r2SCAN run on α-tin, biaxial ε∥ = +0.75%, (110) plane finished: volume = 35.8 Å³ per atom [expt.: unstrained Sn (Fd-3m): volume 34.19 Å³/atom (diffraction)]
MACE-MPA-0 (machine-learned potential) run on Pt2CuAl (#123) finished: formation energy per atom = -0.71 eV per atom
EAM (force field) run on Pt2CuAg (#123) finished: Voigt–Reuss–Hill shear modulus = 66.40 GPa, E_Hill = 180.6 GPa, C11 = 264.1 GPa, C12 = 186.4 GPa, C13 = 188.1 GPa, C33 = 280.5 GPa
PBEsol run on GaBP2 (#156) (remark: without LO-TO splitting) finished: highest phonon wavenumber at q = 0 (without LO–TO splitting) = 708 cm-1
PBEsol run on LaYO3 (lanthanum yttrium oxide) (#187) finished: C33 = 326.4 GPa, C44 = 29.59 GPa, isotropic Poisson ratio (VRH) = 0.343, longitudinal wave velocity of the polycrystalline aggregate = 5.879 km/s, polycrystalline transverse sound velocity = 2.873 km/s, θD from the mean sound velocity = 352.4 K
PBEsol run on CaCdO2 (P4/mmm) finished: polycrystalline transverse sound velocity = 3.391 km/s, θD from the mean sound velocity = 474.9 K
GW (G0W0@PBE) run on rock-salt CaTe (Fm-3m), at 1.5 GPa finished: calculated bandgap energy = 2.61 eV [expt.: CaTe (Fm-3m) at ambient pressure: optical gap 4.1 eV]
PBEsol run on niccolite (nickel arsenide), biaxial ε∥ = +2%, (0001) plane finished: phonon contribution to the basal-plane electrical resistivity at 300 K = 17.52 μΩ·cm, ρc (phonon-limited, 300 K) = 20.75 μΩ·cm, EPC constant λ = 0.637, electron mean free path at 300 K = 4.833 nm [expt.: unstrained NiAs (P63/mmc): resistivity 34 μΩ cm (powder, 300 K, four-lead); unstrained NiAs (niccolite, P63/mmc): resistivity 200 μΩ cm (natural mineral sample)]